Simulation summary

According to PBE0, silica (C2/m) has a calculated minimum direct band gap of 8.914 eV. As measured, SiO2 (P42/mnm) has an optical gap of 8.75 eV (single crystal, 290 K, optical absorption threshold).

According to DFT-HSE06, BSe (Fmm2) has a calculated minimum direct band gap of 3.935 eV and a median photon energy of the optical transitions of 7.156 eV.

According to DFT-HSE06, In₄SiGeS₁₀ (P1) has a calculated minimum direct band gap of 2.790 eV and a harmonic average of the effective mass of holes over crystal directions of 0.911 m₀.

At the GW (G0W0 from HSE06) level, Sr₂Ca₂MgCdP₄ (Cm) (under uniaxial strain of +2% in the [100] direction, other dimensions fixed) shows a calculated minimum direct band gap of 2.240 eV.

According to revTPSS, In2Ga2GeO8 (C2/m) (-3% biaxial strain in the (001) plane) has a calculated minimum direct band gap of 2.017 eV.

At the DFT-PBEsol level, BaZn₂O₃ (Cmmm) shows a calculated minimum direct band gap of 1.211 eV.

According to DFT-HSE06, Sb₂TeO₆ (Cmce) has a calculated minimum direct band gap of 2.133 eV and a median photon energy of the optical transitions of 7.419 eV.

At the DFT-HSE06 level, Pb₄SnS₃Se₂ (I4/mmm) (under uniaxial strain of +2% in the [110] direction, other dimensions fixed) shows a calculated minimum direct band gap of 0.561 eV, a strain energy of 3.995 meV/atom and a σ_uniaxial (tensile > 0) of 2.308 GPa.

According to HSE06+D3(BJ), C4H5BrClN3 (P-1) (at 1 GPa) has a calculated minimum direct band gap of 3.358 eV.

At the DFT-r2SCAN level, PbSb2O6 (P-31m) shows a calculated minimum direct band gap of 2.889 eV.

At the v2-sregTM level, In₂Hf₂O₇ (C2/m) shows a calculated minimum direct band gap of 2.830 eV.

According to DFT-PBEsol, beta-bismuth oxide (biaxial ε∥ = -0.5%, (001) plane) has a calculated minimum direct band gap of 1.378 eV. In the lab, unstrained Bi2O3 (β, tetragonal, P-421c) shows a band gap of 2.58 eV.

According to r2SCAN+rVV10, lithium orthotantalate (I-43m) has a calculated minimum direct band gap of 4.921 eV. As measured, Li3TaO4 (alloy, Fm-3m) has a smallest direct gap of 4.95 eV (diffuse reflectance).

According to AM05, Pb₂HfZrO₆ (Fm-3m) (same cell size and shape as Pb₂HfTiO₆) has a calculated minimum direct band gap of 2.428 eV.

At the DFT-HSE06 level, Ag₄SiCO₆ (Pm) shows a calculated minimum direct band gap of 2.205 eV.

At the vdW-DF3-opt2 level, C₂H₃P (Cmc2₁) (at p = 1.5 GPa) shows a calculated minimum direct band gap of 2.730 eV.

According to DFT-PBEsol, Ba₂PbS₃ (P-3m1) has a calculated minimum direct band gap of 1.967 eV.

At the DFT-HSE06 level, SrSi2-type barium disilicide (biaxial ε∥ = +2.4%, (001) plane) shows a calculated minimum direct band gap of 0.358 eV, a strain energy of 8.908 meV/atom and a mean in-plane normal stress in the tension-positive convention of 2.334 GPa. When BaSi2 (Pnma) is measured, the smallest direct gap is 1.39 eV (film, 500 nm, 295 K, direct absorption edge from photocurrent spectrum).

According to DFT-r2SCAN, Sr₄PbO₅ (I4) has a calculated minimum direct band gap of 3.457 eV.

At the DFT-HSE06 level, In₂GaP₂As (Cm) shows a calculated minimum direct band gap of 1.227 eV and a harmonic average of the effective mass of holes over crystal directions of 0.173 m₀.

At the DFT-HSE06 level, NaSnAs (R-3m) shows a calculated minimum direct band gap of 0.588 eV. As measured, NaSnAs (P63mc) has a smallest direct gap of 0.76 eV (powder, diffuse reflectance).

At the DD-r2SCANH level, BaP₂O₄H₄ (Ccce) (under uniaxial strain of +1% in the [001] direction, other dimensions fixed) shows a calculated minimum direct band gap of 8.543 eV.

According to HSE06@PBE, ordered AlSe₀.₅S₀.₅ (P-3m1) has a calculated minimum direct band gap of 3.139 eV.

At the DFT-r2SCAN level, TaVO5 (Pmc21) (on the lattice of TaNbO5) shows a calculated minimum direct band gap of 1.909 eV.

According to DFT-PBEsol, RbIn2GaI4 (P2/m) has a calculated minimum direct band gap of 1.504 eV.

At the DFT-PBEsol level, K₄F₃Br (Pmmm) shows a calculated minimum direct band gap of 4.533 eV.

According to DFT-PBEsol, Cu₃Sc₃SiSe₈ (P-4) has a calculated minimum direct band gap of 1.299 eV.

At the DFT-PBEsol level, C₆H₁₂N₄O₈Ge (P-1) shows a calculated minimum direct band gap of 3.134 eV.

At the DFT-r2SCAN level, tetragonal CaTiO3 (I4/mcm) (-4.5% biaxial strain in the (001) plane, other dimensions held) shows a calculated minimum direct band gap of 2.867 eV. In the lab, unstrained CaTiO3 (orthorhombic perovskite, Pnma) shows a smallest direct gap of 3.5 eV (Gamma-Gamma, approximate).

According to r2SCAN0, Cu2GeSSe2 (Cmc21) (+2.25% shear strain between [100] and [010]) has a calculated minimum direct band gap of 1.967 eV.

At the DFT-HSE06 level, B₂SbAs (Cm) shows a calculated minimum direct band gap of 1.278 eV.

According to r2SCAN+rVV10, C₆H₈Cl₂N₂Pt (P2/c) has a calculated minimum direct band gap of 1.839 eV.